{"compound": "indium niobate", "space_group": "P-4m2, no. 115", "method": "GW (G0W0@PBE)", "calculated minimum vertical band gap [eV]": 3.387}
{"compound": "magnesium chloride", "space_group": "Pnnm, no. 58", "method": "GW (G0W0@PBE)", "calculated band gap [eV]": 7.43, "expt.": "MgCl2 (R-3m): band gap 9.2 eV"}
{"compound": "AgIn", "space_group": "P-6m2, no. 187", "system": "+1.5% uniaxial strain along [11-20]", "method": "DFT (PBE)", "atomic volume [Å³ per atom]": 21.5}
{"compound": "C15 HfZn2", "method": "DFT (PBEsol)", "Poisson's ratio from the Hill-averaged bulk and shear moduli": 0.282, "polycrystalline longitudinal sound velocity [km s⁻¹]": 4.414, "shear sound speed (polycrystalline) [km s⁻¹]": 2.433, "Debye temperature from elastic constants [K]": 321.8, "expt.": "Debye temperature 289 K (cubic Laves, MgCu2 type, calorimetric, low-temperature heat capacity)"}
{"compound": "Zr2Ti3N5", "space_group": "I4/mmm, no. 139", "method": "DFT (PBEsol)", "electronic DOS in a window of about ±0.2 eV centered on the Fermi energy [states/eV per atom]": 0.412}
{"compound": "spinel Y2CdS4", "system": "+1.5% biaxial strain in the (001) plane", "method": "PBE0", "calculated band gap [eV]": 2.82}
{"compound": "CuSe", "space_group": "P4/nmm", "method": "PBE+D3(BJ)", "atomic volume [Å³ per atom]": 17.8, "expt.": "CuSe (P63/mmc): volume 19.31 Å³/atom (diffraction)"}
{"compound": "Co4GaGe3", "space_group": "R3, no. 146", "system": "+2% biaxial strain in the (11-20) plane, other dimensions held", "method": "DFT (PBEsol)", "magnetic moment [Bohr magnetons per atom]": 0.13}